DFT results

crystal & symmetry & case & experiment & theory & remark & result \\
\hline
L12 Pd3Pt & - & - & - & SevenNet-0 (machine-learned potential) & - & θ_D from elastic constants 247.2 K \\
BaZnOS & Cmcm & (100) surface, 9.8 Å film & - & HSEsol & - & electron affinity χ 2.12 eV \\
α-SnSe & Pnma & sheet, 2 layers & bulk SnSe (orthorhombic, Pnma): smallest direct gap 1.2 eV (300 K) & HSE06@PBE & - & calculated smallest valence-to-conduction band gap at the same k-point 1.475 eV \\
Ir3Al & Pm-3m, No. 221 & - & - & rev-vdW-DF2 & - & DOS within ~0.4 eV of E_F 0.931 states/eV per atom \\
lithium gallium ditelluride & R3m, No. 160 & - & - & GGA-PBEsol & - & formation energy per atom -0.49 eV per atom \\
TaV2B6 & R-3m, No. 166 & - & - & GGA-PBE & - & formation energy per atom -0.70 eV per atom \\
aluminium nitride(001) & Fm-3m, No. 225 & 4.0 Å thick film & AlN (wurtzite, P63mc): electron affinity 1.9 eV (298 K) & r2SCAN meta-GGA & - & electron affinity χ 1.56 eV \\
MnP-type zirconium monotelluride(010) & - & 9.3 Å thick film & - & GGA-PBE & - & workfunction 3.64 eV \\
Sc2In & - & thin film exposing the (10-10) face, ~9 Å thick & - & GGA-PBEsol & - & calculated band gap 0.00 eV \\
FeB-type titanium monoboride & - & - & volume 10.67 Å³/atom (diffraction) & DFT-LDA & - & cell volume per atom 10.2 Å³ per atom \\
rock-salt indium(II) telluride(110) & - & 13.1 Å thick film & - & revPBE+D3(BJ) & doubtful & surface energy 0.64 J/m² \\
SiH & P-3m1, No. 164 & free-standing 2D crystal, 1-layer slab & - & HSE06@PBE & - & calculated band gap 2.92 eV \\